## InCuSr₂O₃S in P4/nmm, #129
DFT (PBEsol) results
remark: without LO-TO splitting
top zone-centre optical mode: 649 cm⁻¹

## YMn2Zn in R3m
DFT (PBEsol) results
remark: doubtful
maximum atom-resolved spin moment: 0.488 μB

## Ga₄Se₃STe₂ in Cm, #8
DFT-LDA results
orientationally averaged effective hole mass (harmonic average): 0.366 m_0
Ga₂Se₂Te–Ga₂S₂Te mixing energy (I41md endmembers as reference): 0.348 meV/atom

## Nb₂Hf₂CN₂ in Imm2, #44
PET-OMat-S (machine-learned potential) results
remark: without LO-TO splitting
top zone-centre optical mode: 598 cm⁻¹

## monoclinic NiP2 in C2/c, -1.5% biaxial strain in the (010) plane
DFT (r2SCAN) results
cell parameter a: 6.363 angstrom
unit cell dimension b: 5.600 angstrom
c-axis lattice parameter: 5.507 angstrom
ρ_calc: 4.676 g/cm³
⟨dNN⟩: 2.170 angstrom
shortest P–X distance (X in the first shell): 2.170 angstrom
experiment: NiP2 (C2/c): a = 6.374, b = 5.616, c = 5.629 Å (single crystal, 100 K, single-crystal X-ray diffraction, on the paper's own axes); unstrained NiP2 (C2/c): density 4.62 g/cm³

## CdHfZn in I4mm
hybrid DFT (HSE06) results
volume per atom: 19.1 Å3/atom

## silver zinc lead telluride (Ag₂ZnPbTe₄) in I4̄2m, #121, at 3 GPa
HISS results
volume per atom: 30.7 Å3/atom

## lithium cadmium arsenide (LiCdAs) in P6₃mc, #186
DFT (PBEsol) results
single-crystal elastic constant C44: 20.83 GPa
Poisson's ratio (Voigt–Reuss–Hill average): 0.289
vL (polycrystal): 3.895 km/s
polycrystalline transverse sound velocity: 2.120 km/s
θD from elastic constants: 259.1 K

## 2H-gallium(II) sulfide, +1.12% [11̄00]/[112̄0] shear strain
HSE06+D3 results
⟨dNN⟩: 2.323 angstrom
shortest S–X distance (X in the first shell): 2.323 angstrom
longest S bond length in the first coordination shell: 2.331 angstrom

## intermetallic V₂Fe₃Al in P4/mmm, #123
PBEsol+DMFT results
largest long-lived d-shell local moment in the paramagnetic state: 0.789 μB
highest instantaneous on-site magnetic moment of the d electrons: 1.845 μB
mass enhancement factor: 1.772

## Mg3BeSe4 in P-43m
DFT-LDA results
volume per atom: 22.9 Å3/atom

## beryllium mercury telluride (BeHg₂Te₃) in Cmc2₁, #36
DFT (r2SCAN) results
formation enthalpy: -0.27 eV atom⁻¹